DFT results

Compound & Symmetry & Functional & Result & experiment \\
\hline
rock-salt europium selenide & - & rev-vdW-DF2 & isotropic shear modulus 34.4 GPa; aggregate Young's modulus 83.5 GPa; Poisson's ratio (polycrystalline average) 0.212; c$_{11}$ 132 GPa; c$_{12}$ 6.7 GPa; c$_{13}$ 6.7 GPa & C11 = 116 GPa (cubic, 77 K), C12 = 12 GPa (cubic, 77 K) \\
akimotoite (magnesium metasilicate) & - & HSEsol & isotropic shear modulus 138 GPa; aggregate Young's modulus 342 GPa; Poisson's ratio (polycrystalline average) 0.242; c$_{11}$ 480 GPa; c$_{12}$ 161 GPa; c$_{13}$ 86.8 GPa & shear modulus = 132 GPa (akimotoite), Poisson's ratio = 0.24 (akimotoite), C11 = 472 GPa (ilmenite structure, 298 K), C12 = 168 GPa (ilmenite, single crystal), C13 = 70 GPa (ilmenite, single crystal); MgSiO3 (phase not stated): Young's modulus = 90 GPa (ceramic) \\
alpha-titanium & - & rVV10 & isotropic shear modulus 47.2 GPa; aggregate Young's modulus 125 GPa; Poisson's ratio (polycrystalline average) 0.320; c$_{11}$ 180 GPa; c$_{12}$ 85.7 GPa; c$_{13}$ 78.5 GPa & shear modulus = 44 GPa (alpha, hcp, commercially pure), Young's modulus = 110 GPa (annealed), Poisson's ratio = 0.321 (293 K), C11 = 162.4 GPa (α, hexagonal close-packed, single crystal, 298 K, adiabatic), C12 = 92 GPa (hcp), C13 = 69 GPa (hcp) \\
Be$_3$Mn$_4$Si$_3$O$_{12}$S & P-43n & RPBE & isotropic shear modulus 44.9 GPa; aggregate Young's modulus 118 GPa; Poisson's ratio (polycrystalline average) 0.310; c$_{11}$ 152 GPa; c$_{12}$ 79.1 GPa; c$_{13}$ 79.1 GPa & - \\
CaWO4 & I41/a & PBE+D3 & isotropic shear modulus 35.2 GPa; aggregate Young's modulus 91.9 GPa; Poisson's ratio (polycrystalline average) 0.305; c$_{11}$ 142 GPa; c$_{12}$ 61.0 GPa; c$_{13}$ 45.8 GPa & shear modulus = 37 GPa, Young's modulus = 96 GPa, Poisson's ratio = 0.293 (tetragonal, 295 K, Hill average of single-crystal elastic constants), C11 = 143.9 GPa (300 K, ultrasound velocities), C12 = 55.4 GPa (single crystal, 293 K), C13 = 50.4 GPa (single crystal, 293 K) \\
cobalt triphosphide & Im-3 & optB88-vdW & isotropic shear modulus 117 GPa; aggregate Young's modulus 275 GPa; Poisson's ratio (polycrystalline average) 0.181; c$_{11}$ 311 GPa; c$_{12}$ 60.1 GPa; c$_{13}$ 60.1 GPa & - \\
Ni$_3$Sn$_4$ & C2/m & revPBE & isotropic shear modulus 44.9 GPa; aggregate Young's modulus 116 GPa; Poisson's ratio (polycrystalline average) 0.291; c$_{11}$ 164 GPa; c$_{12}$ 59.7 GPa; c$_{13}$ 56.4 GPa & shear modulus = 50 GPa (293 K, from Young's modulus and Poisson's ratio measured in compression), Young's modulus = 133.3 GPa (monoclinic), Poisson's ratio = 0.33 (298 K) \\
CeRu2Si2 & I4/mmm & OFR2 & isotropic shear modulus 80.0 GPa; aggregate Young's modulus 205 GPa; Poisson's ratio (polycrystalline average) 0.281; c$_{11}$ 266 GPa; c$_{12}$ 150 GPa; c$_{13}$ 90.1 GPa & C11 = 214.5 GPa (tetragonal ThCr2Si2-type, 300 K, elastic constants reported in earlier work), C12 = 67 GPa (tetragonal ThCr2Si2-type, 300 K, elastic constants reported in earlier work), C13 = 80.6 GPa (tetragonal ThCr2Si2-type, 300 K, elastic constants reported in earlier work) \\
hafnium nickel tin half-Heusler & - & rVV10 & isotropic shear modulus 74.0 GPa; aggregate Young's modulus 185 GPa; Poisson's ratio (polycrystalline average) 0.252; c$_{11}$ 230 GPa; c$_{12}$ 71.5 GPa; c$_{13}$ 71.5 GPa & shear modulus = 65.9 GPa (half-Heusler, isotropic polycrystal, printed as c44, RUS), Young's modulus = 161.1 GPa (half-Heusler, polycrystal, hot-pressed, RUS), Poisson's ratio = 0.223 (half-Heusler, polycrystal, RUS) \\
osmium & P6$_3$/mmc & rev-vdW-DF2 & isotropic shear modulus 268 GPa; aggregate Young's modulus 660 GPa; Poisson's ratio (polycrystalline average) 0.233; c$_{11}$ 754 GPa; c$_{12}$ 230 GPa; c$_{13}$ 226 GPa & shear modulus = 275.2 GPa (single crystal, Hill average of measured single-crystal constants), Young's modulus = 675.2 GPa (single crystal, Hill average of measured single-crystal constants), Poisson's ratio = 0.25 (hcp, 298 K, annealed), C11 = 749.5 GPa (single crystal, 300 K), C12 = 229.9 GPa (single crystal, 300 K), C13 = 217.8 GPa (single crystal, 300 K) \\
rock-salt rubidium fluoride & - & DFT (PBEsol) & isotropic shear modulus 14.5 GPa; aggregate Young's modulus 37.2 GPa; Poisson's ratio (polycrystalline average) 0.286; c$_{11}$ 59.9 GPa; c$_{12}$ 13.6 GPa; c$_{13}$ 13.6 GPa & shear modulus = 12.84 GPa (NaCl structure, polycrystal, 298 K, Voigt-Reuss-Hill average of single-crystal constants, from single-crystal elastic constants), Young's modulus = 33.35 GPa (NaCl structure, polycrystal, 298 K, Voigt-Reuss-Hill average of single-crystal constants, from single-crystal elastic constants), Poisson's ratio = 0.299 (NaCl structure, polycrystal, 298 K, Voigt-Reuss-Hill average of single-crystal constants, from single-crystal elastic constants), C11 = 57 GPa (rock salt, single crystal), C12 = 12.55 GPa (NaCl structure, single crystal, adiabatic, extrapolated to 0 K) \\
Zr$_3$Al & Pm-3m & DFT (r2SCAN) & isotropic shear modulus 59.1 GPa; aggregate Young's modulus 149 GPa; Poisson's ratio (polycrystalline average) 0.258; c$_{11}$ 153 GPa; c$_{12}$ 76.8 GPa; c$_{13}$ 76.8 GPa & Young's modulus = 135 GPa (L1_2) \\
hexagonal holmium manganite & P6$_3$cm & vdW-DF2 & isotropic shear modulus 70.3 GPa; aggregate Young's modulus 182 GPa; Poisson's ratio (polycrystalline average) 0.292; c$_{11}$ 204 GPa; c$_{12}$ 92.8 GPa; c$_{13}$ 114 GPa & - \\
NaCaB5O6(OH)6·5H2O & P-1 & r²SCANh & isotropic shear modulus 18.8 GPa; aggregate Young's modulus 48.5 GPa; Poisson's ratio (polycrystalline average) 0.293; c$_{11}$ 82.1 GPa; c$_{12}$ 18.6 GPa; c$_{13}$ 20.1 GPa & - \\
inverse spinel nickel ferrite & Imma & optB86b-vdW & isotropic shear modulus 60.0 GPa; aggregate Young's modulus 162 GPa; Poisson's ratio (polycrystalline average) 0.352 & NiFe2O4 (Fd-3m): shear modulus = 73.4 GPa (polycrystal, 298 K), Young's modulus = 180 GPa, Poisson's ratio = 0.327 (polycrystal, 298 K) \\
zinc telluride & F-43m & AM05 & isotropic shear modulus 24.7 GPa; aggregate Young's modulus 63.1 GPa; Poisson's ratio (polycrystalline average) 0.277; c$_{11}$ 68.7 GPa; c$_{12}$ 36.4 GPa; c$_{13}$ 36.4 GPa & shear modulus = 23 GPa (polycrystal, 298 K), Young's modulus = 61 GPa (literature aggregate value), Poisson's ratio = 0.31, C11 = 71.3 GPa (cubic), C12 = 40.7 GPa (300 K) \\
carbon & Fd-3m & PBE+D3 & isotropic shear modulus 529 GPa; aggregate Young's modulus 1135 GPa; Poisson's ratio (polycrystalline average) 0.0722; c$_{11}$ 1068 GPa; c$_{12}$ 130 GPa; c$_{13}$ 130 GPa & shear modulus = 532.6 GPa (diamond, single crystal, GHz-ultrasonic interferometry), Young's modulus = 1000 GPa (diamond, 298 K), Poisson's ratio = 0.07 (diamond, indenter), C11 = 1076 GPa (diamond, 300 K), C12 = 125 GPa (diamond, 300 K) \\
zinc-blende InSb & F-43m & DFT (r2SCAN) & isotropic shear modulus 22.5 GPa; aggregate Young's modulus 57.6 GPa; Poisson's ratio (polycrystalline average) 0.279; c$_{11}$ 63.5 GPa; c$_{12}$ 33.5 GPa; c$_{13}$ 33.5 GPa & shear modulus = 24.2 GPa (zincblende, isotropic polycrystal average), Young's modulus = 61.9 GPa (zincblende, isotropic polycrystal average), Poisson's ratio = 0.27 (sphalerite), C11 = 68.47 GPa (zincblende, 298 K), C12 = 36.7 GPa (zincblende, 298 K) \\
rock-salt potassium iodide & - & r²SCAN+D4 & isotropic shear modulus 6.91 GPa; aggregate Young's modulus 17.6 GPa; Poisson's ratio (polycrystalline average) 0.275; c$_{11}$ 32.6 GPa; c$_{12}$ 3.2 GPa; c$_{13}$ 3.2 GPa & shear modulus = 5.96 GPa, Young's modulus = 14 GPa, Poisson's ratio = 0.29 (isotropic average of measured elastic constants), C11 = 26.7 GPa (single crystal, 293 K, ultrasonic), C12 = 4.3 GPa (adiabatic) \\
CaTi2O4-type magnesium chromite & - & vdW-DF3-opt2 & isotropic shear modulus 101 GPa; aggregate Young's modulus 258 GPa; Poisson's ratio (polycrystalline average) 0.279; c$_{11}$ 349 GPa; c$_{12}$ 118 GPa; c$_{13}$ 74.5 GPa & - \\
rock-salt EuS & Fm-3m & LAK & isotropic shear modulus 39.5 GPa; aggregate Young's modulus 95.7 GPa; Poisson's ratio (polycrystalline average) 0.212; c$_{11}$ 135 GPa; c$_{12}$ 15.5 GPa; c$_{13}$ 15.5 GPa & C11 = 131 GPa (cubic, 77 K), C12 = 11 GPa (ultrasonic velocity) \\
bismuth zinc oxyborate & Pba2 & DFT (PBEsol) & isotropic shear modulus 47.2 GPa; aggregate Young's modulus 123 GPa; Poisson's ratio (polycrystalline average) 0.300; c$_{11}$ 170 GPa; c$_{12}$ 66.8 GPa; c$_{13}$ 68.7 GPa & - \\
rhombohedral Bi & R-3m & r²SCAN+D4 & isotropic shear modulus 15.9 GPa; aggregate Young's modulus 40.9 GPa; Poisson's ratio (polycrystalline average) 0.289; c$_{11}$ 77.4 GPa; c$_{12}$ 24.8 GPa; c$_{13}$ 22.1 GPa & shear modulus = 12 GPa (static), Young's modulus = 31.4 GPa (293 K), Poisson's ratio = 0.33 (α-As type), C11 = 63.4 GPa (α-As type), C12 = 24.88 GPa (single crystal, 298 K, adiabatic), C13 = 24.5 GPa (trigonal, single crystal, 293 K, ultrasonic) \\
rock-salt lithium hydride & - & HSE06+D3 & isotropic shear modulus 55.9 GPa; aggregate Young's modulus 117 GPa; Poisson's ratio (polycrystalline average) 0.0487; c$_{11}$ 115 GPa; c$_{12}$ 7.5 GPa; c$_{13}$ 7.5 GPa & shear modulus = 35 GPa (polycrystal, 298 K, 7Li isotope, ultrasound), Young's modulus = 76 GPa (polycrystal, 298 K, 7Li isotope, ultrasound), Poisson's ratio = 0.086 (polycrystal, 298 K, 7Li isotope, ultrasound), C11 = 63.6 GPa (single crystal, ultrasonic sound velocity), C12 = 14.9 GPa (298 K, adiabatic, 7Li isotope) \\